PBE run on PtNi4Al5 in P4/mmm, (110) surface, 4.1 Å film finished: calculated band gap = 0.00 eV
HSEsol run on monoclinic MgCd2O3 in No. 8 finished: calculated band gap = 1.76 eV
LDA run on tetragonal CoPdGeSi in No. 99, (110)-oriented surface, 9.3 Å thick layer finished: calculated band gap = 0.00 eV
PBE run on hexagonal RbTiPBr2 in No. 187, (11-20)-oriented surface, 6.3 Å thick layer finished: calculated band gap = 1.38 eV
PBEsol run on cubic LaCoTe in No. 216 finished: calculated band gap = 0.62 eV
HSE06 run on gudmundite (FeSbS) finished: calculated band gap = 1.40 eV
HSE06@PBE run on matlockite-type BaFCl finished: calculated band gap = 6.86 eV
LDA run on trigonal ordered Sn0.75Ge0.25Se2 in No. 164, 2D sheet, 2-layer finished: calculated band gap = 0.26 eV
rSCAN run on Co in Fm-3m finished: calculated band gap = 0.00 eV; vs observed: band gap = 0 eV (A1, metallic, no gap)
PBEsol run on NiAs-type SnCu, (10-10)-oriented surface, 14.2 Å thick layer finished: calculated band gap = 0.00 eV
PBEsol run on orthorhombic TiCrO4 in No. 65, (100)-oriented surface, 6.4 Å thick layer finished: calculated band gap = 0.00 eV
HSE06@PBE run on zinc-blende gallium mononitride in No. 216, (110)-oriented surface, 6.4 Å thick layer finished: calculated band gap = 2.63 eV; vs observed: bulk GaN (cubic, F-43m): band gap = 3.23 eV (300 K)
HSE06 run on hexagonal WS2 (tungsten(IV) sulfide) in No. 194 finished: calculated band gap = 1.44 eV; vs observed: band gap = 1.49 eV (scanning tunnelling spectroscopy)
PBEsol run on orthorhombic ordered SnS1.5Te0.5 in No. 44, (110)-oriented surface, 16.3 Å thick layer finished: calculated band gap = 0.00 eV
mBJ run on cubic perovskite calcium titanium trioxide finished: calculated band gap = 2.98 eV; vs observed: CaTiO3 (orthorhombic, Pnma): band gap = 3.6 eV
GW (G0W0@PBE) run on cubic Au3NbSe4 in No. 215 finished: calculated band gap = 0.87 eV